Calculated properties

r2SCAN+rVV10 gives schreibersite (triiron phosphide) a bulk modulus of 180 GPa. As measured, it has a bulk modulus of 159 GPa (tetragonal schreibersite, powder, 300 K, synchrotron X-ray diffraction in diamond anvil cell).
HSE06+D3 predicts that skutterudite Ru4LaP12 has a bulk modulus of 202 GPa. Measurements on it find a bulk modulus of 172 GPa (powder, high-pressure synchrotron XRD).
BLYP gives wurtzite zinc monosulfide a bulk modulus of 60 GPa. Measurements on it find a bulk modulus of 76 GPa (single crystal).
revTPSS gives geikielite (magnesium titanium trioxide) [R-3, no. 148] a bulk modulus of 171 GPa. When it is measured, the bulk modulus is 161 GPa (single crystal, high-pressure single-crystal X-ray diffraction).
r2SCAN+D3 gives PGO [P3, no. 143] a bulk modulus of 40 GPa. As measured, it has a bulk modulus of 39.51 GPa (trigonal, single crystal, 298 K, Hill average of single-crystal constants, adiabatic, ultrasonic pulse).
r2SCAN gives chalcopyrite zinc tin diarsenide [I-42d, no. 122] a bulk modulus of 62 GPa.
HSE06 predicts that cubic yttrium sesquioxide has a bulk modulus of 149 GPa. In the lab, it shows a bulk modulus of 147 GPa (C-type cubic bixbyite, powder, high-pressure XRD).
AM05 gives rock-salt lithium chloride [Fm-3m, no. 225] a bulk modulus of 31 GPa. In experiments on it, the bulk modulus is 31.8 GPa (single crystal, 295 K, single-crystal elastic constants).
r2SCAN+D4 predicts that VNaSi2O6 pyroxene has a bulk modulus of 126 GPa. Experiment gives VNaSi2O6 (C2/c) a bulk modulus of 114.7 GPa (single crystal, single-crystal XRD in diamond-anvil cell to 11 GPa).
revPBE gives half-Heusler titanium nickel stannide a bulk modulus of 118 GPa. In experiments on it, the bulk modulus is 124.9 GPa.
LAK predicts that diamond cubic elemental tin has a bulk modulus of 36 GPa. In experiments on it, the bulk modulus is 43 GPa (diamond cubic (alpha)).
vdW-DF-cx predicts that α-elemental chromium has a bulk modulus of 226 GPa. In experiments on it, the bulk modulus is 160.2 GPa.
r2SCAN+rVV10 predicts that rock-salt NaCl [Fm-3m, no. 225] has a bulk modulus of 30 GPa. Experimentally, it has a bulk modulus of 26.6 GPa (4.2 K).
r2SCAN+D3 gives inverse spinel magnesium ferrite [Imma, no. 74] (remark: D3 may have made this false) a bulk modulus of 186 GPa. When MgFe2O4 (spinel, Fd-3m) is measured, the bulk modulus is 170.5 GPa (300 K, powder XRD equation of state).
AFQMC, under hydrostatic pressure gives scheelite-type lead tungsten oxide (using the r²SCAN-relaxed structure) (remark: in a supercell of 12 atoms, carried to the infinite crystal by the RPA) a bulk modulus of 73 GPa. Experiment gives PbWO4 (I41/a) a bulk modulus of 64 GPa (scheelite type, high-pressure unit-cell compression).
SCAN predicts that rock-salt titanium(III) nitride [Fm-3m, no. 225] has a bulk modulus of 302 GPa. As measured, it has a bulk modulus of 318 GPa (rock-salt).
optB88-vdW gives cubic barium zirconium oxide a bulk modulus of 157 GPa.
vdW-DF3-opt2, under hydrostatic pressure predicts that huanzalaite (magnesium wolframate) has a bulk modulus of 142 GPa. In experiments on it, the bulk modulus is 160 GPa (wolframite, powder, high-pressure x-ray diffraction).
r2SCAN+D3, Reuss's bound, as under hydrostatic pressure predicts that delafossite copper(I) chromite has a bulk modulus of 160 GPa. Experiment gives it a bulk modulus of 156.7 GPa (powder, high-pressure X-ray diffraction).
AM05 predicts that monoclinic lead(II) chromate has a bulk modulus of 31 GPa. Experimentally, it has a bulk modulus of 57 GPa (powder, 295 K, X-ray diffraction in a diamond cell).
PBE predicts that orthorhombic europium manganite has a bulk modulus of 157 GPa. Experimentally, it has a bulk modulus of 170 GPa (orthorhombic perovskite, 300 K, synchrotron powder XRD in diamond anvil cell).
PBEsol, Reuss's bound, as under hydrostatic pressure predicts that 2H-molybdenum(IV) selenide has a bulk modulus of 25 GPa. Experimentally, it has a bulk modulus of 45.7 GPa (2H, high-pressure X-ray diffraction).
revPBE+D3 predicts that hcp Mg [P63/mmc] has a bulk modulus of 42 GPa. In the lab, it shows a bulk modulus of 35 GPa (hcp, 298 K).
revPBE+D3 predicts that TbVO4 [I41/amd] has a bulk modulus of 132 GPa. When TbVO4 (I41/amd) is measured, the bulk modulus is 122 GPa (zircon, powder, 300 K, high-pressure synchrotron XRD).